DFT results

In$_3$AlSc$_2$N$_6$ (P1), under 2.5 GPa pressure; DFT (PBEsol); calculated smallest direct gap: 1.860 eV
rhombohedral LaOF; HSE06@PBE; calculated smallest direct gap: 6.490 eV
NbYO$_4$ (P$\bar{4}$m2); HSE06@PBE; calculated smallest direct gap: 4.135 eV [experiment: NbYO4 (monoclinic fergusonite, C2/c): band gap 4.55 eV (powder, UV-vis diffuse reflectance)]
AgNa$_3$O (Pm$\bar{3}$m), (001) biaxial strain, ε = -2.4%; HSE06@PBE; calculated smallest direct gap: 1.376 eV